Ta2AuZn (Cmm2) was studied in TM, where its volume equals 16.6 Å³ per atom.
Within GGA-PBEsol, Cu2TeF6 (P-31m) is found to have a formation energy of -1.48 eV per atom.
In experiments on HgS (P3221), the electronic permittivity is 7.9 (α, along c) and the refractive index is 2.9 (vermilion, pigment, visible light). Within r²SCAN, cinnabar (mercuric sulfide) is found to have a lowest optical phonon at the zone centre (negative if imaginary) of 36.44 cm⁻¹, a mean electronic relative permittivity of 6.770 and a long-wavelength refractive index (mean over directions) of 2.602.
MnCoNi10 (C2/m) was studied in r2SCAN+rVV10, where its volume equals 10.6 Å³ per atom.
Experiment gives NiTe (P63/mmc) a volume of 18.45 Å³/atom (diffraction). NiTe (R-3m) was studied in BEEF-vdW, where its volume equals 22.5 Å³ per atom.
Within r2SCAN+rVV10, Au7Cu (Fm-3m) is found to have a volume of 16.6 Å³ per atom.
Within PBEsol+U+SOC, VO2 (vanadium dioxide) (Fm-3m) is found to have a density of states within about 0.2 eV of the Fermi level of 0.633 states/eV per atom, a largest spin moment on one atom of 1.259 μB and a largest orbital moment on one atom, in size of 0.046 μB.
Within GGA-PBEsol, ordered CSi0.5Ge1.5 (Imm2) is found to have a formation energy of 0.80 eV per atom.
Experiment gives CoNi3 (Fm-3m) a saturation moment per atom of 0.9 μB (extrapolated to 0 K and infinite field, magnetic induction). CoNi3 (I4/mmm) was studied in HSE (remark: doubtful: it relaxed to a cell whose proportions differ from the given one's by over 8%), where its magnetic moment equals 1.17 μB per atom.
Within PET-MAD-S 1.6 (machine-learned potential), La3CSb (Pm-3m) is found to have a volume of 27.6 Å³ per atom.
Within WC, Na2AuCoO4 (Cm) is found to have a largest spin moment on one atom of 1.523 μB.
Within r²SCAN, BaCaLa2Rh (P4/mmm) is found to have a volume of 38.6 Å³ per atom.
TaV2 (I4/mmm) (constrained to the ZrV2 lattice) was studied in r²SCAN (remark: doubtful), where its resistivity from phonons at 300 K (in the basal plane) equals 60.44 μΩ cm, its resistivity from phonons at 300 K (along c) equals 120.4 μΩ cm, its electron-phonon coupling constant λ equals 2.136 and its electrons' mean free path at 300 K equals 0.911 nm.
TiTaMoRh (F-43m) was studied in MVS, where its mean Fermi velocity equals 3.945 10⁵ m/s.
Within HSE, Li2CaSi (F-43m) is found to have a calculated smallest direct gap of 1.454 eV.
Within rev-vdW-DF2, BaPdZn2Al (Imm2) (at 2 GPa) is found to have a volume of 21.5 Å³ per atom.